| formula | space group | experimental value | method | volume [Å³ per atom] |
|---|---|---|---|---|
| GeMo₂V | P4₂/mmc | - | r2SCAN | 14.5 |
| CuSc5S4 | C2/m | - | r2SCAN | 17.9 |
| InSr | I4/mmm | - | r2SCAN | 33.0 |
| strontiofluorite (F₂Sr) | - | volume 15.54 Å³/atom (diffraction) | r2SCAN | 16.2 |
| FeAm3O6 | Cmc21 | - | r²SCAN+U | 14.5 |
| Fe₂NpSi₂ | I4/mmm | - | r2SCAN | 15.7 |
| Ag₂AlGa | R3m | - | r2SCAN | 16.7 |
| BaO₃Si | P2₁/c | - | r2SCAN | 15.4 |
| Br₆NaRbTa | P3̄1c | - | r²SCAN+rVV10 | 35.4 |
| Pt₄Zr | Imma | - | r2SCAN | 16.4 |
| Al₂GaLa | Cmcm | - | r2SCAN | 22.1 |
| NZr₄ | Pm3̄m | - | r2SCAN | 19.0 |
| InSr₃Zn₂ | Cmmm | - | r2SCAN | 30.8 |
| Cl₆MnPuRb | P3̄1c | - | r²SCAN+U+rVV10 | 31.5 |
| Cl₄FrSb | C2/m | - | r²SCAN+rVV10 | 31.1 |
| CdI₃Tl | Pnma | - | r²SCAN+rVV10 | 36.0 |
| Sc4AsP2 | Cmcm | - | r2SCAN | 20.2 |
| GeSbSe | Pnna | - | r²SCAN+rVV10 | 29.7 |
| K₄Se₈Tb₃Tm | R3̄m | - | r²SCAN+rVV10 | 28.4 |
| FeGa₂Rh₅ | I4/mmm | - | r2SCAN | 13.6 |
| Na4Y3UTe8 | R-3m | - | r²SCAN+rVV10 | 31.5 |
| AlFe₄Si₃ | P4/mmm | - | r2SCAN | 10.4 |
| ErSi | Cmcm | volume 20.52 Å³/atom (diffraction) | r2SCAN | 20.8 |
| PtSrTi | P4/nmm | - | r2SCAN | 24.9 |
| WMoNiB2 | Imm2 | - | r2SCAN | 10.2 |
| BO₃Y | Cmcm | - | r2SCAN | 12.2 |
| Cu₂Sr₂Zn₁₅ | R3̄m | - | r2SCAN | 16.2 |
| C₁₀H₈Cu₂N₈ | P2₁/c | - | r²SCAN+rVV10 | 10.0 |
| Br₅NdTb | P2₁/m | - | r²SCAN+rVV10 | 29.6 |
| Ga2SeO6 | P42/mnm | - | r2SCAN | 9.6 |
| Hf₃Y | P6₃/mmc | - | r2SCAN | 24.4 |
| Ge₄V₃Zr₂ | P2₁/c | - | r2SCAN | 15.9 |